Computed values

| Compound | Space group | Case | Method | Remark | Result | experimental value |
|---|---|---|---|---|---|---|
| LaSnSbO6 | P312 | - | HSE06+BSE | doubtful | binding energy of the lowest Q = 0 exciton 0.659 eV; photon energy of the first optically allowed exciton resonance 4.545 eV; 589 nm refractive index with excitonic contributions included 1.940 | - |
| cobalt distannide | I4/mcm, no. 140 | [100] axis strained uniaxially by +2.4% | r2SCAN meta-GGA | - | unit cell dimension c 5.394 Å; mass density 8.980 g/cm^3; mean nearest-neighbour distance 2.707 Å; min. Co–1NN distance 2.697 Å; longest Co–neighbour distance in the first coordination sphere 2.752 Å; ⟨ε⊥⟩ -0.486 % | unstrained CoSn2 (I4/mcm): c = 5.458 Å (295 K, X-ray diffraction) |
| Pd3Pt | R-3m, no. 166 | - | DFT-LDA | - | density of states within about 0.2 eV of the Fermi energy 2.099 states/eV per atom; Fermi velocity averaged over the Fermi surface 2.968 10⁵ m/s | - |
| CaSnSeO6 | P312 | - | SevenNet-0 (machine-learned potential) | - | bulk modulus K 97 GPa | - |